Simulation summary

According to r²SCAN, the sodium oxide NaO (P-6m2) has an average volume per atom of 12.5 Å³/atom. In experiments on NaO (P-62m), the volume is 12.40 Å³/atom (diffraction).
According to mBEEF, Sn2Si2CGe3 (Amm2) (remark: doubtful: it includes the strain energy of another functional's geometry) has a formation energy referenced to the Amm2 phases of Si4CGe3 and Sn4CGe3 of 9.962 meV/atom.
At the GGA-PBEsol level, MgGaTlSe2Te2 (C2) (remark: without LO-TO splitting) shows a highest-frequency Γ mode without LO–TO splitting of 256 cm⁻¹.
At the r2SCAN0+SOC level, the silver mercury gallium sulfide AgHg2GaS4 (I-42m) shows an average volume per atom of 23.3 Å³/atom.
According to GGA-PBEsol, intermetallic MnNiAl2 (Cmmm) has a theoretical density of 5.717 g/cc, an average nearest-neighbor distance of 2.497 Å and an average distance from Ni to its 8 nearest neighbors of 2.476 Å.
According to GGA-PBEsol, Sr2CuIn3 (Cm) has a polycrystalline longitudinal sound velocity of 3.509 km s⁻¹, a polycrystalline shear wave velocity of 1.950 km s⁻¹ and a Debye characteristic temperature from elastic data of 216.9 K.
At the vdW-DF3-opt1 level, the barium yttrium silver oxide Ba2YAgO4 (P4/mmm) shows a directional harmonic mean hole mass ⟨1/mh*⟩⁻¹ of 0.807 mₑ, an elastic stiffness coefficient c11 of 172.3 GPa, an elastic stiffness coefficient c12 of 33.64 GPa, an elastic stiffness coefficient c13 of 32.30 GPa and an elastic stiffness coefficient c33 of 206.0 GPa.
At the LDA level, the gallium aluminum bismuth antimonide GaAlBiSb (Cc) shows a calculated band gap Eg of 0.00 eV.
At the HSEsol level, the cobalt nickel vanadium silicide CoNiVSi3 (I2_12_12_1) shows a calculated band gap Eg of 0.43 eV.
At the SCAN0 level, the indium gallium aluminum phosphide In2Ga2AlP5 (I-4m2) shows a calculated minimum direct band gap of 3.076 eV.
At the r²SCAN level, WTaNbAl9 (Fmm2) shows a DOS near EF (about ±0.4 eV) of 0.303 states/eV per atom.
According to HSE06, half-Heusler VCoSn has an average volume per atom of 15.6 Å³/atom.